DFT results

HfO2 (Pca21) (+1% uniaxial strain along [100]) was studied in GGA-PBEsol, where its lowest optical phonon at the zone centre (negative if imaginary) equals 123.2 cm⁻¹, its mean electronic relative permittivity equals 5.073 and its long-wavelength refractive index (mean over directions) equals 2.252. In the lab, unstrained HfO2 (phase not stated) shows an electronic permittivity of 4 (from refractive index squared) and a refractive index of 1.95 (infrared).

Within r2SCAN+D3(BJ), InGaAl2N4 (P-42m) (+2.25% shear strain between [110] and [001]) is found to have an electron effective mass of 0.23 electron masses.

tetragonal manganese distannide (No. 140) was studied in GGA-PBEsol, where its density of states within about 0.2 eV of the Fermi level equals 0.567 states/eV per atom, its spin polarisation near the Fermi level equals -33.23 % and its largest spin moment on one atom equals 2.172 μB. In experiments on it, the ordered moment is 2.33 μB (for Mn).

monoclinic zirconium disulfide (No. 14) was studied in GFN1-xTB (tight binding), where its energy relative to the P42/nmc structure equals -50.11 meV/atom.

Within r²SCAN, YPbPI2 (P-6m2) (remark: doubtful: it includes the strain energy of another functional's geometry) is found to have a formation energy of -0.74 eV per atom.

Within LDA, Ag2TaNbO6 (Amm2) is found to have a hole mass (harmonic mean over directions) of 1.024 m_e.

Within TPSS, rhombohedral AlScN2 (No. 166) is found to have an electron effective mass of 0.36 electron masses.

Within PET-OMat-S (machine-learned potential), a sheet of NiSb2Te4 (+3% in-plane biaxial strain) is found to have an energy relative to the unstrained cell of 11.66 meV/atom and a mean in-plane stress, positive in tension of 2.777 N/m.

Within GGA-PBE, tetragonal InYN2 (No. 123) is found to have a volume of 14.0 Å³ per atom.

Within PET-OMat-S (machine-learned potential), hexagonal GaZr3Hf2 (No. 187) is found to have a volume of 22.1 Å³ per atom.

Within HSE06@PBE, tetragonal SnPbO2 (No. 99) (under uniaxial strain of +2% in the [001] direction, other dimensions fixed) is found to have a calculated smallest direct gap of 2.492 eV.

tetragonal cuprous aluminate (No. 99) was studied in GGA-PBE (remark: doubtful), where its lattice constant c equals 3.314 Å.

Within optB88-vdW, tetragonal CuNaF2 (No. 123) (remark: doubtful) is found to have a density of states within about 0.2 eV of the Fermi level of 0.271 states/eV per atom.

Within GGA-PBEsol, monoclinic ZnMnS2 (No. 8) (biaxially strained by +0.75% in the (010) plane) is found to have a longest distance from Mn to its first shell of neighbours of 2.379 Å and a strain normal to the (010) plane of -0.669 %.

Within r²SCAN, 4H-silicon carbide (No. 186) (biaxially strained by +3% in the (0001) plane) is found to have a calculated band gap of 2.41 eV. In experiments on unstrained SiC (4H, P63mc), the band gap is 3.27 eV.

Within GGA-PBEsol, orthorhombic SnPbSe2 (No. 47) (lattice parameters set to PbSnS2 values) is found to have a shear modulus (Hill average) of 36.44 GPa, a Young's modulus (Hill average) of 95.16 GPa, a Poisson's ratio (Hill average) of 0.306, a longitudinal speed of sound in a polycrystal of 4.017 km/s, a transverse speed of sound in a polycrystal of 2.125 km/s and an elastic Debye temperature of 242.2 K.

Within PBE+D3(BJ), trigonal BiAuAsF (No. 156) (remark: doubtful: the cell's symmetry or starting geometry may have kept it from a lower structure) is found to have a density of 8.656 g/cm³, a mean distance to the nearest neighbour of 2.471 Å, a lattice constant a of 4.260 Å, a lattice constant c of 6.102 Å and a mean distance from the As site to its 4 nearest neighbours of 2.553 Å.

tetragonal NiPtMnFe3 (No. 99) ((001) biaxial strain, ε_∥ = -2.25%, ε_⊥ = 0) was studied in GGA-PBEsol (remark: doubtful), where its magnetic moment equals 0.97 μB per atom.

Within GGA-PBE, TiSeN2S (I-4m2) is found to have a volume of 14.8 Å³ per atom.

CSi2 (Imma) was studied in LDA, where its density of states within about 0.2 eV of the Fermi level equals 0.304 states/eV per atom.

Within PBE+D3(BJ), zinc blende gallium nitride (No. 216) (pressure: 4 GPa) is found to have a shear modulus (Hill average) of 102.4 GPa, a Young's modulus (Hill average) of 261.4 GPa, an elastic constant C11 of 273.9 GPa, an elastic constant C12 of 155.8 GPa and an elastic constant C44 of 148.0 GPa. In experiments on GaN (F-43m), the Young's modulus is 293 GPa (film, Berkovich nanoindentation), the C12 is 149 GPa (film, 515 nm, 295 K, surface Brillouin scattering) and the C44 is 157.7 GPa (film, 515 nm, 295 K, surface Brillouin scattering). In experiments on GaN (F-43m) at ambient pressure, the C11 is 285 GPa (4.7 K, picosecond acoustics). In experiments on GaN (hexagonal, P63mc) at ambient pressure, the shear modulus is 121 GPa (Voigt average of measured single-crystal stiffnesses).

Within PBE+D3(BJ), trigonal V2S2SeTe (No. 156) is found to have a density of 5.508 g/cm³, a mean distance to the nearest neighbour of 2.418 Å, a lattice constant a of 3.292 Å, a lattice constant c of 11.97 Å and a mean distance from the V site to its 6 nearest neighbours of 2.463 Å.

Within r²SCAN, trigonal ZnCdO2 (No. 156) is found to have a volume of 13.9 Å³ per atom.

Within GGA-PBEsol, trigonal Bi2Mg2Ca (No. 164) (uniaxial strain ∥ [11-20]: -4.5%) is found to have a lattice constant a of 4.732 Å, a lattice constant c of 7.677 Å, a density of 5.831 g/cm³, a mean distance to the nearest neighbour of 2.949 Å, a shortest distance from Bi to its first shell of neighbours of 2.878 Å and a longest distance from Bi to its first shell of neighbours of 3.295 Å. Experimentally, unstrained Bi2Mg2Ca (Al2CaSi2 type, P-3m1) has a density of 5.8 g/cm³ (direct density measurement). Experimentally, unstrained Bi2Mg2Ca (trigonal CaAl2Si2-type, P-3m1) has a = 4.724 Å (300 K, powder XRD).

Within GGA-PBEsol, hexagonal PbGa2MnO6 (No. 187) is found to have a density of 6.814 g/cm³, a mean distance to the nearest neighbour of 2.024 Å, a lattice constant a of 3.427 Å, a lattice constant c of 11.92 Å and a mean distance from the Pb site to its 5 nearest neighbours of 2.128 Å.

trigonal Al4Ga2PAs5 (No. 156) was studied in GGA-PBEsol, where its elastic constant C13 equals 35.21 GPa, its elastic constant C33 equals 154.2 GPa, its elastic constant C44 equals 32.85 GPa, its Poisson's ratio (Hill average) equals 0.267, its Vickers hardness (empirical estimate) equals 6.133 GPa and its longitudinal speed of sound in a polycrystal equals 5.632 km/s.

orthorhombic PbSnO3 (No. 38) (biaxially strained by -1.2% in the (001) plane) was studied in GGA-PBEsol, where its hole mass (harmonic mean over directions) equals 0.869 m_e, its energy relative to the unstrained cell equals 3.767 meV/atom and its mean in-plane stress, positive in tension equals -3.445 GPa.

monoclinic Sn2Cu3Ni3 (No. 6) was studied in revPBE, where its volume equals 14.0 Å³ per atom.

Zn5Sn (R32) (at 5 GPa) was studied in GGA-PBEsol, where its density of states within about 0.2 eV of the Fermi level equals 0.269 states/eV per atom.

monoclinic MoW4N5 (No. 8) (uniaxial strain ∥ [100]: -1%) was studied in PET-MAD-S 1.6 (machine-learned potential), where its energy relative to the unstrained cell equals 1.092 meV/atom and its uniaxial stress, positive in tension equals -3.455 GPa.

Within GGA-PBEsol, hexagonal BiAgBa (No. 194) (pressure: 1.5 GPa) is found to have a lowest optical phonon at the zone centre (negative if imaginary) of 24.71 cm⁻¹.

Within PET-MAD-S 1.6 (machine-learned potential), monoclinic Al2GaInP4 (No. 6) is found to have a volume of 21.7 Å³ per atom.